Simulation summary

BaPt$_{2}$As (space group No. 122), at p = 1 GPa
functional: BEEF-vdW
volume: 28.4 Å³ per atom

phosphorus trifluoride (space group No. 40), at p = 1 GPa
functional: PBEsol+D3(BJ)
volume: 13.5 Å³ per atom

ScRhPtAu (space group No. 47)
functional: vdW-DF-cx
near-Fermi-level density of states (DOS, window half-width ≈ 0.2 eV): 0.805 states/eV per atom
average v$_{F}$: 3.263 10⁵ m/s

Zr3WSi2 (space group Fmm2)
functional: r2SCAN
ρ$_{calc}$: 8.008 g cm⁻³
average distance from each atom to its closest neighbor: 2.685 Å
lattice constant a: 5.214 Å
b: 8.861 Å
lattice constant c: 9.222 Å
average Zr-site bond length (15 nearest neighbors): 3.123 Å

LaOBr (space group P4/nmm)
functional: MACE-MPA-0 (machine-learned potential)
volume: 21.3 Å³ per atom
measured: volume = 21.07 Å³/atom (diffraction)

lithium azide (space group No. 166)
functional: MS1
electron effective mass: 1.77 m_0

CaCuTeF (space group P4/nmm)
functional: HISS+SOC
calculated minimum direct band gap: 2.872 eV

WC-type NbN (space group P-6m2)
functional: PBEsol+DMFT
maximum dynamically screened moment of a d shell in the paramagnetic state: 0.028 μB
max. d-shell μ$_{inst}$: 1.568 μB

BC8 silicon, -2.4% (001) biaxial strain
functional: B1WC
volume: 17.2 Å³ per atom
measured: unstrained Si (Ia-3): volume = 18.26 Å³/atom (diffraction)

Fe2Ta2Te5Se (space group Pm)
functional: r2SCAN+D3(BJ)
volume: 25.3 Å³ per atom

TaNiSi (space group No. 189)
functional: r2SCAN
ρ$_{calc}$: 11.12 g cm⁻³
average distance from each atom to its closest neighbor: 2.429 Å
lattice constant a: 6.146 Å
lattice constant c: 3.668 Å
average Ta-site bond length (15 nearest neighbors): 2.855 Å

K$_{2}$SrCd$_{2}$S$_{4}$ (space group No. 12)
functional: PET-OMat-S+D3(BJ) (machine-learned potential)
volume: 26.7 Å³ per atom

Sr$_{4}$SnP (space group No. 123)
functional: HSE12+SOC
near-Fermi-level density of states (DOS, window half-width ≈ 0.2 eV): 0.353 states/eV per atom

Cs$_{3}$O$_{4}$F (space group No. 139), in the Rb$_{3}$O$_{4}$F lattice
functional: HSE06
remark: without LO-TO splitting
highest Γ-point phonon frequency: 1286 1/cm

PdAu3 (space group I4/mmm)
functional: N12
near-Fermi-level density of states (DOS, window half-width ≈ 0.2 eV): 0.316 states/eV per atom
average v$_{F}$: 9.356 10⁵ m/s
orientationally averaged unscreened plasma frequency: 7.087 eV
ħω_p,ab: 7.083 eV
Drude ħω_p (c-axis component): 7.096 eV
orientationally averaged ρλ figure of merit: 9.910 10⁻¹⁶ Ω m²

Cd$_{5}$Cu (space group No. 164), in the Ag$_{5}$Cu lattice
functional: r2SCAN
ρλ along the c-axis: 11.80 10⁻¹⁶ Ω m²

RbInBr$_{3}$ (space group No. 44)
functional: r2SCAN
remark: doubtful
harmonic mean of the directional hole effective masses: 1.627 m_0

Ag$_{2}$CuSiSSe$_{3}$ (space group No. 8)
functional: HSE06
near-Fermi-level density of states (DOS, window half-width ≈ 0.2 eV): 0.453 states/eV per atom

Zn$_{3}$PI$_{3}$ (space group No. 6), -3.6% uniaxial strain parallel to [100]
functional: PET-OMat-S (machine-learned potential)
volume: 30.4 Å³ per atom

NaZnCl3 (space group R-3)
functional: MACE-MPA-0 (machine-learned potential)
c$_{44}$: 8.42 GPa
isotropic Poisson ratio (VRH): 0.374
longitudinal wave speed c$_{L}$ in a polycrystal: 3.749 km/s
speed of sound (shear waves, polycrystal): 1.683 km/s
θ$_{D}$ from the mean sound velocity: 198.4 K

NbMn4Mg (space group F-43m)
functional: WC
near-Fermi-level density of states (DOS, window half-width ≈ 0.2 eV): 1.253 states/eV per atom
spin polarization near E$_{F}$: -8.34 %
maximum spin magnetic moment on a single atom: 2.200 μB

AlGa3Se4F4 (space group P3m1)
functional: r2SCAN+D3(BJ)
heat of formation: -1.68 eV/atom

InAl$_{3}$P$_{3}$Bi (space group No. 156)
functional: HSEsol
remark: without LO-TO splitting
highest Γ-point phonon frequency: 456 1/cm

Mn$_{4}$Rh$_{4}$BiSb$_{3}$ (space group No. 215)
functional: AM05
magnetic moment: 1.10 Bohr magnetons per atom

MgYNi$_{2}$P$_{2}$ (space group No. 164)
functional: r2SCAN
near-Fermi-level density of states (DOS, window half-width ≈ 0.2 eV): 0.368 states/eV per atom
orientationally averaged unscreened plasma frequency: 4.135 eV
ħω_p,ab: 4.923 eV
orientationally averaged ρλ figure of merit: 17.97 10⁻¹⁶ Ω m²
ρ$_{0λ}$ within the basal plane: 13.13 10⁻¹⁶ Ω m²

2H-tungsten diselenide (space group No. 194), +0.75% (0001) biaxial strain
functional: PET-OMat-S+D3(BJ) (machine-learned potential)
remark: without LO-TO splitting
highest Γ-point phonon frequency: 304 1/cm
measured: unstrained WSe2 (P63/mmc): highest zone-centre phonon = 310 cm⁻¹ (resonant Raman scattering)

Ga3PAsSb (space group C2221)
functional: optB88-vdW
volume: 25.0 Å³ per atom

SrAgSeCl (space group No. 129)
functional: PBEsol
remark: doubtful
static k value: 18.6

Rb$_{4}$Au$_{2}$HCl (space group No. 10)
functional: LMBJ
remark: doubtful
electron effective mass: 0.72 m_0

SrWF$_{6}$ (space group No. 149)
functional: PET-OMat-S (machine-learned potential)
lowest optical-branch frequency at the BZ center (negative for an imaginary mode): 57.84 1/cm

MgGeS3 (space group R-3)
functional: revTPSS
remark: doubtful: it includes the strain energy of another functional's geometry
heat of formation: -0.72 eV/atom

Zn4SnSiO8 (space group I-4)
functional: PBEsol
lowest optical-branch frequency at the BZ center (negative for an imaginary mode): 78.22 1/cm
one-third of the trace of the high-frequency dielectric tensor: 4.047
long-wavelength index of refraction (isotropic average): 2.012
refractive index difference n$_{e}$ − n$_{o}$: -0.004